DFT results

Compound & Space group & experiment & Theory & Remark & Result \\
\hline
Ti2Mn2Ir2ZnAl & P-4m2 & - & r2SCAN & - & modulus of rigidity 59.0 GPa; Young's modulus (Y) 158 GPa; transverse contraction ratio 0.34; D_calc 9.88 g/cc; bulk modulus of elasticity 165 GPa; Ranganathan–Ostoja-Starzewski anisotropy index 5.4 \\
Hf3Pt4Sb4 & I-42m & - & r2SCAN & - & K/μ 2.38; longitudinal acoustic velocity 4.10 km/s; transverse acoustic velocity 2.13 km/s; average acoustic velocity 2.38 km/s; θ_Debye 249 K; κL,min 0.58 W m-1 K-1 \\
W2B & I4/mcm & - & r2SCAN & - & CIE 1976 lightness 75; CIELAB a* (+ red, − green) 0.00; colour coordinate b* -1; chroma C* 1 \\
MnSi(BO3)2 & R-3 & - & r²SCAN+U & - & first-neighbor distance r(B–O) 1.37 Å; first-neighbor distance r(Si–O) 1.79 Å; first-neighbor distance r(Mn–O) 2.23 Å \\
SrSnN2 & I-42d & - & r2SCAN & - & conduction-band density-of-states effective mass 0.26 mₑ; Nc at 300 K 3.3e+18 per cm³; ΔE to next CB 2.58 eV; mh 1.0 mₑ; hole DOS mass mdh 1.5 mₑ; effective DOS Nv (T = 300 K) 4.4e+19 per cm³ \\
In2CrCl2F2 & P-1 & - & r²SCAN+SOC & - & MCA constant 0.25 MJ/m³; magnetic anisotropy energy (MAE) 0.23 meV per magnetic atom \\
Mn5B6 & Cmmm & - & r2SCAN & - & mean Mn Bader volume 8.8 Å3; mean B Bader volume 7.7 Å3 \\
EuAu5 & P6/mmm & saturation moment per atom 1.167 μB (single crystal, 2 K, saturation magnetisation) & r2SCAN & - & saturation magnetization 0.65 T; spin polarization at the Fermi level 31 % \\
V(SH)S & P2_1/m & - & r²SCAN+rVV10 & elastically unstable & elastic constant C46 2.2 GPa \\
Ca3RhIn3Sn2 & P-62m & - & r2SCAN & - & width of the hyperbolic region 0.00 eV; mean imaginary dielectric constant ε₂ due to interband transitions at wavelengths of 800 to 2500 nm 22 \\
Mg2PdGa6 & C2/m & - & r2SCAN & - & volume-specific absorption cross-section σ_abs/V of a small sphere in H₂O (400–700 nm) 8.8 μm²/μm³; volume-specific absorption cross-section σ_abs/V of a small sphere in H₂O (700–1350 nm) 2.6 μm²/μm³ \\
CH7F5N6O2S & P-1 & - & r²SCAN+rVV10 shifted to the HSE06 gap & - & absorption threshold for vertical transitions at α = 1 μm⁻¹ 5.13 eV; computed absorption onset relative to the band gap 0.01 eV; absorption threshold for vertical transitions at α = 10 μm⁻¹ 5.77 eV; coefficient of direct absorption for 589 nm light 0.00 per μm; ideal solar cell efficiency η (thickness L = 0.5 μm, direct absorption) 0.0 % \\